DFT results

CdNi (Fd-3m)
functional: r2SCAN
site magnetic moment (max.): 0.64 μ_B
magnetization: 0.18 T
spin polarization ratio at the Fermi energy (absolute value): 23 %
energy advantage of parallel spin alignment over the best alternative arrangement: 14 meV per magnetic atom

HgZrAs2O8 (C2/m)
functional: r2SCAN+rVV10
enthalpy of formation: -1.83 eV atom⁻¹

W5Nb5Ta2 (C2/m)
functional: r2SCAN
net magnetization: 0.00 μB/atom

SnGa2Te (I-42d)
functional: the study of doping limits (r2SCAN, against HSE06's band edges)
p-type doping limit relative to the valence band maximum: -0.13 eV
n-type Fermi-level limit below EC: 0.05 eV

Zn3HgO4 (Pmn2_1)
functional: r2SCAN
mass per unit volume: 7.33 g/cm3
ΔE vs. competing phases: 54 meV per atom
cohesive energy per atom: 3.30 eV atom⁻¹

InGaAs2 (I-42d)
functional: r2SCAN+rVV10
net magnetization: 0.00 μB/atom

In3Sc9N2 (100) surface (P4/mmm)
functional: r2SCAN+rVV10
surface energy γ: 1.55 J/m2

Bi8Ga15TiP8 (C2)
functional: r2SCAN+rVV10
remark: the magnetic order is undecided
site magnetic moment (max.): 0.79 μ_B
magnetization: 0.01 T
energy advantage of parallel spin alignment over the best alternative arrangement: 0.0 meV per magnetic atom

La2NiOsO6 (P21/c)
functional: r2SCAN
volume: 12.4 Å³/atom

rock-salt indium monoselenide
functional: r2SCAN
volume: 25.2 Å³/atom

antifluorite magnesium germanide
functional: HSE06
theoretical minimum direct band gap: 1.83 eV
theoretical band gap in the presence of spin-orbit coupling: 0.43 eV
experiment: smallest direct gap = 1.64 eV (antifluorite, E0 transition at k = 0, tentative assignment, electroreflectance), band gap = 0.54 eV (polycrystal)

Cd3Zn2TeSe4 (Imm2)
functional: HSE06
theoretical band gap Eg: 1.27 eV